First-principles data

| Crystal | Space group | Case | Functional | Remark | Average volume per atom [A^3/atom] | experimental value |
|---|---|---|---|---|---|---|
| NiFe | No. 65 | - | PBEsol | - | 11 | NiFe (P4/mmm): volume = 11.49 Å³/atom (diffraction) |
| Hf₂TaVS₄Se₄ | No. 12 | - | rVV10 | - | 23 | - |
| InSn | No. 2 | - | WC | - | 27 | - |
| VPd₂ | No. 71 | -2.4% axial strain in the [001] direction | AM05 | - | 14 | unstrained VPd2 (Immm): volume = 14.18 Å³/atom (diffraction) |
| Al3NbO7 | Cmcm | - | B3LYP | - | 13 | - |
| ordered Mg₀.₅Zn₀.₅S | No. 122 | - | OFR2 | - | 21 | - |
| zinc-blende AlAs | F-43m | -3% uniaxial strain along [110] | r²SCAN | - | 23 | unstrained AlAs (F-43m): volume = 22.67 Å³/atom (diffraction) |
| AlPO4 | P21 | - | r²SCAN | - | 15 | AlPO4 (P3121): volume = 12.86 Å³/atom (diffraction) |
| Cd₂Mg₃S₂Te₃ | No. 160 | +2% biaxial strain parallel to (0001) | HISS | - | 30 | - |
| In₂AlAsSb₂ | No. 156 | +2% biaxial strain parallel to (0001) | PET-OMat-S (machine-learned potential) | - | 33 | - |
| Cs₂Na₂HgP₂ | No. 166 | - | PBEsol | - | 35 | - |
| Tl₃H₂Br | No. 71 | 1.5 GPa | HSE06 | - | 23 | - |
| Pt₂CoAl₃ | No. 123 | - | r²SCAN+SOC | - | 13 | - |
| As₄SeS₃Cl₄ | No. 8 | - | SevenNet-0+D3(BJ) (machine-learned potential) | doubtful: it relaxed to a cell whose proportions differ from the given one's by over 8% | 24 | - |
| B20 PtAl | - | +2.4% axial strain in the [111] direction | MEAM (force field) | - | 15 | - |
| CuPdAs | No. 216 | - | PET-OMat-S (machine-learned potential) | - | 17 | - |
| WNbS₂Se₂ | No. 160 | - | SCAN+rVV10 | - | 20 | - |
| ScAlRh₂ | No. 71 | - | r²SCAN | - | 15 | - |
| NbRuIr | No. 194 | - | PBEsol | - | 15 | - |
| HfTaCu | P4/mmm | - | HSE06 | - | 18 | - |
| Al₃PAsSb | No. 21 | -1% axial strain in the [010] direction | PET-OMat-S (machine-learned potential) | - | 25 | - |
| GeSe₂ | No. 152 | - | B1WC | - | 26 | - |
| Pd2CuSn4 | R-3m | - | N12 | - | 21 | - |
| BaSrAg4Ge2Si2 | Amm2 | - | PET-OMAD-S (machine-learned potential) | - | 21 | - |